Simulation summary

HSE06 predicts that corundum-type In2O3 in R-3c (wavelength: 320) has a refractive index n at 320 nm from the HSE06 band structure of 2.19 and a birefringence Δn (λ = 320 nm, HSE06 bands) of 0.081.
HSE06, on the structure from r2SCAN+U, of the electrons alone, at long wavelengths predicts that KGe2V3O9 in #194 has a double refraction of 0.236 and a real part of the refractive index of 1.838.
HSE06 predicts that Mg3Al2Se6 in #146 has a lattice thermal conductivity along the a axis at 300 K from the Boltzmann transport equation with HSE06 of 4.46 W/m·K, a HSE06 phonon thermal conductivity in the b direction at 300 K from Boltzmann transport theory of 4.46 W/m·K, a HSE06 lattice thermal conductivity κ_lat in the c direction at 300 K from the phonon Boltzmann equation of 4.55 W/m·K, a MFP below which phonons contribute 50% of κ_lat at 300 K (HSE06, BTE) of 84.7 nm, an average isotopically pure lattice thermal conductivity at 300 K (BTE, HSE06) of 4.58 W/m·K and a relative contribution of four-phonon processes to the scattering of heat-carrying modes at 300 K, from the Boltzmann transport equation with HSE06 of 8.5 %.
a thermal average over PBEsol's bands (fitted to HSE06's, with spin-orbit coupling) gives In3AlO6 in #146 (carriers: holes) a HSE06 hole conductivity mass m*_cond of 2.623 m_0.
r²SCAN gives the (310) surface of Y5BeS4 in I4/m a work function of 2.9 eV.
isotropic Eliashberg theory in r2SCAN gives Sc3CuO in Cmcm a superconducting transition temperature from isotropic Eliashberg theory of 1.6 K.
Meep, on r2SCAN+rVV10 gives L12-ordered CoPt3 a 365 nm extinction ratio as a wire-grid polarizer of 27.8 dB and a wire-grid polarizer transmittance at 365 nm of 71 %.
DD-RSH-CAM with spin-orbit coupling predicts that Mg2HgTe3 in Cc has an offset of the lowest direct gap above the band gap calculated with DD-RSH-CAM of 0.00 eV.
r²SCAN gives LaNi3Si2 in P63/mmc a modulus of rigidity (G) of 44 GPa and an E of 120 GPa.
r²SCAN predicts that K3GaTe3 in P21/c has a modulus of rigidity (G) of 6 GPa and an E of 17 GPa.
Meep, on r2SCAN+rVV10 gives Ba4Sn2Bi5 in #139 a contrast for dense lines and spaces on the mask of 93.6 % and a best focus (BF) difference between two pitches on the photomask of 15.1 nm.
r²SCAN predicts that hexagonal tungsten disilicide has a maximum directional lattice thermal conductivity at 300 K from the Boltzmann transport equation with r2SCAN of 17.89 W/m·K.
PBEsol gives Ru3Ge7 in #229 an atomic volume of 16 Å³/atom.
derived from Eliashberg theory (on r2SCAN's linear response, with PBEsol's spin-orbit correction) gives In3SbTe2 in I4/mmm (spin-orbit: if heavy) a superconducting thermodynamic critical field B_c at T = 0 K of 3 mT.
PBEsol predicts that InZr3N2 in #194 has a crystal density of 7.56 g/cm³, an energy relative to the most stable decomposition products of 28 meV atom⁻¹ and an electronic density of states at the Fermi level N(E_F) of 0.55 per eV per atom.
r2SCAN+rVV10 gives the (1 0 0) face of Zr3Cd2O in #213 a work function of 3.8 eV.
HSE06 gives CsZnScTe3 in #63 a theoretical band gap E_g of 1.7 eV.
r2SCAN+rVV10 predicts that silver bismuth telluride (AgBiTe2) in #166 has a transport spin polarization (negative if minority spins dominate) of 0.00 %, an rms electron velocity at the Fermi level of 2.86 10⁵ m/s, a minimum plasma energy ħω_p over all directions of 0.38 eV, a resistivity times electron mean free path along the axis where the product is smallest of 917.8 10⁻¹⁶ Ω m², an a-axis plasma energy ħω_p of 0.38 eV and a b-axis plasma frequency of 0.38 eV.
r2SCAN with the gap of HSE06, with independent particles predicts that Sc2V3O8 in #36 has a k (film, λ = 365 nm) of 0.05 and a film RI at 365 nm of 2.00.
r2SCAN+rVV10 gives ZrSnTe in #139 an atomic volume of 29 Å³/atom.
r²SCAN predicts that the (10-12) face of Sc5Ge3 in #193 has a γ_surf of 1.4 J/m2.
r²SCAN predicts that SmN in Fm-3m has an atomic volume of 16 Å³/atom. Experimentally, it has a volume of 15.89 Å³/atom (diffraction).
r2SCAN with independent particles and HSE06's gap gives CdTi(BO3)2 in #148 an Abbe number (ν_d) of 27.0, a spread of the absorption onset energy E_onset between polarisations of 0.04 eV, an electronic contribution to the relative permittivity at the independent-particle level of 3.90, a theoretical maximum solar cell efficiency for a film 500 nm thick of 0.0 % and an α(589 nm) of 0.00 per μm.
r²SCAN predicts that Cu3SiSe4 in #121 has a crystal density of 5.41 g/cm³, an energy relative to the most stable decomposition products of -16 meV atom⁻¹, a cohesive energy of the solid of 3.67 eV atom⁻¹ and an electronic density of states at the Fermi level N(E_F) of 0.70 per eV per atom.